First-principles data

Al4Ga3As7 (space group R3m) / MACE-MPA-0 (machine-learned potential) / polycrystalline shear modulus in the Voigt-Reuss-Hill approximation: 34.51 GPa / aggregate Young's modulus Y (VRH): 89.95 GPa / C11: 131.8 GPa / C12: 53.76 GPa / C13: 43.99 GPa / C33: 138.6 GPa
BBiO4 (space group I-4) / DFT-PBEsol / polycrystalline shear modulus in the Voigt-Reuss-Hill approximation: 11.78 GPa / aggregate Young's modulus Y (VRH): 30.97 GPa / C11: 64.01 GPa / C12: 7.41 GPa / C13: 22.97 GPa
Al4P3Sb (space group Amm2) / DFT-PBE / polycrystalline shear modulus in the Voigt-Reuss-Hill approximation: 40.78 GPa / aggregate Young's modulus Y (VRH): 102.7 GPa / VRH Poisson's ratio: 0.259 / Vickers hardness (empirical model): 6.158 GPa / isotropic aggregate VP: 6.556 km/s
diamond cubic elemental silicon (space group Fd-3m) / CHGNet 0.3.0 (machine-learned potential) / polycrystalline shear modulus in the Voigt-Reuss-Hill approximation: 42.00 GPa / aggregate Young's modulus Y (VRH): 105.0 GPa / C11: 118.5 GPa / C12: 45.87 GPa / C44: 46.30 GPa / VRH Poisson's ratio: 0.250; vs expt.: shear modulus 66.2 GPa, Young's modulus 169 GPa (along cantilever length), C11 166 GPa (diamond, ultrasonic wave propagation), C12 64 GPa (single crystal, 300 K), C44 80 GPa (single crystal, 300 K), Poisson's ratio 0.223 (isotropic average of measured elastic constants)
Ti3V3Al2C4 (space group P-3m1) / PET-MAD-S 1.6 (machine-learned potential) / polycrystalline shear modulus in the Voigt-Reuss-Hill approximation: 129.9 GPa / aggregate Young's modulus Y (VRH): 305.1 GPa / C11: 313.7 GPa / C12: 60.29 GPa / C13: 86.22 GPa / C33: 314.1 GPa
CrCoSn2 (space group P2/m) / MACE-MPA-0 (machine-learned potential) / polycrystalline shear modulus in the Voigt-Reuss-Hill approximation: 51.16 GPa / aggregate Young's modulus Y (VRH): 130.9 GPa / VRH Poisson's ratio: 0.280 / isotropic aggregate VP: 4.583 km/s / isotropic aggregate VS: 2.534 km/s / θD from the mean sound velocity: 319.9 K
Rh2NiCu2Al5 (space group C2/m) / SevenNet-0 (machine-learned potential) / polycrystalline shear modulus in the Voigt-Reuss-Hill approximation: 32.47 GPa / aggregate Young's modulus Y (VRH): 90.05 GPa
SnSi3 (space group R-3m) / DFT (LDA) / polycrystalline shear modulus in the Voigt-Reuss-Hill approximation: 46.91 GPa / aggregate Young's modulus Y (VRH): 117.4 GPa / C11: 149.0 GPa / C12: 50.53 GPa / C13: 39.64 GPa / C33: 150.8 GPa
magnesium metagermanate (MgGeO3) (space group C2/m) / DFT-PBE / polycrystalline shear modulus in the Voigt-Reuss-Hill approximation: 66.82 GPa / aggregate Young's modulus Y (VRH): 167.8 GPa / VRH Poisson's ratio: 0.256 / isotropic aggregate VP: 6.916 km/s / isotropic aggregate VS: 3.962 km/s; vs expt.: MgGeO3 (ilmenite structure, R-3): longitudinal speed of sound 7.97 km/s (polycrystal), transverse speed of sound 4.21 km/s (polycrystal)
Ag3Pd3Sn2 (space group Pm) / SevenNet-0 (machine-learned potential) / polycrystalline shear modulus in the Voigt-Reuss-Hill approximation: 14.71 GPa / aggregate Young's modulus Y (VRH): 41.96 GPa / VRH Poisson's ratio: 0.426 / isotropic aggregate VP: 3.347 km/s / isotropic aggregate VS: 1.202 km/s / θD from the mean sound velocity: 155.3 K
FePtNi6 (space group Fm-3m) / EAM (force field) / polycrystalline shear modulus in the Voigt-Reuss-Hill approximation: 73.18 GPa / aggregate Young's modulus Y (VRH): 195.1 GPa / C11: 242.0 GPa / C12: 171.1 GPa / C44: 118.3 GPa / VRH Poisson's ratio: 0.333
Co2PdSi6 (space group P-3m1) / PET-OMat-S (machine-learned potential) / polycrystalline shear modulus in the Voigt-Reuss-Hill approximation: 45.90 GPa / aggregate Young's modulus Y (VRH): 124.2 GPa / C11: 206.6 GPa / C12: 109.2 GPa / C13: 113.8 GPa / C33: 180.0 GPa
CsBa2PCl2 (space group P-6m2) / DFT (LDA) / polycrystalline shear modulus in the Voigt-Reuss-Hill approximation: 13.41 GPa / aggregate Young's modulus Y (VRH): 34.97 GPa / C11: 46.42 GPa / C12: 25.02 GPa / C13: 18.42 GPa
LaInN2 (space group P4/mmm) / PET-OMat-S (machine-learned potential) / polycrystalline shear modulus in the Voigt-Reuss-Hill approximation: 58.48 GPa / aggregate Young's modulus Y (VRH): 150.4 GPa / C11: 193.6 GPa / C12: 57.48 GPa / C13: 91.08 GPa / C33: 189.0 GPa
zinc blende gallium(III) antimonide (space group F-43m) / PBEsol+D3(BJ) / polycrystalline shear modulus in the Voigt-Reuss-Hill approximation: 32.59 GPa / aggregate Young's modulus Y (VRH): 82.08 GPa / C11: 86.81 GPa / C12: 41.93 GPa / C44: 41.85 GPa; vs expt.: shear modulus 34 GPa (polycrystal, 298 K), Young's modulus 76 GPa (sphalerite), C11 88.87 GPa (single crystal, 293 K, ultrasonic), C12 40.27 GPa (zinc blende, 300 K), C44 43.2 GPa (cubic)
SrGa2 (space group P6/mmm) / MACE-MPA-0 (machine-learned potential) / polycrystalline shear modulus in the Voigt-Reuss-Hill approximation: 31.58 GPa / aggregate Young's modulus Y (VRH): 75.67 GPa / C11: 100.5 GPa / C12: 23.27 GPa / C13: 19.84 GPa / C33: 60.39 GPa